Task: estimate the r²SCAN result for Y4MgCu2Bi [I4/mcm, No. 140].
Answer: computed VBM–CBM gap 0.0 eV

Task: estimate the r²SCAN result for V3Pt [P4/mmm, No. 123] (no spin).
Answer: computed VBM–CBM gap 0.0 eV
Measurements on V3Pt (Pm-3n) find a band gap of 0 eV (a metal, no gap).

Task: estimate the r2SCAN+rVV10 result for BaZrSe3 [P-1, No. 2].
Answer: computed VBM–CBM gap 2.1 eV

Q: What does r²SCAN give for CsKU2Si4O14 [Amm2, No. 38]?
A: The computed VBM–CBM gap is 1.8 eV.

Task: estimate the r²SCAN result for BaAcMnFeO6 [F-43m, No. 216].
Answer: computed VBM–CBM gap 0.9 eV

Task: estimate the GGA-PBE result for Sr2AuP2 [P63/mmc, No. 194].
Answer: computed VBM–CBM gap 0.0 eV

Task: estimate the HSE result for Ba2LaSbO6 [R-3, No. 148].
Answer: computed VBM–CBM gap 5.9 eV

Q: What does evGW0 give for Li2SnSe3 [P-31m, No. 162]?
A: The computed VBM–CBM gap is 1.5 eV.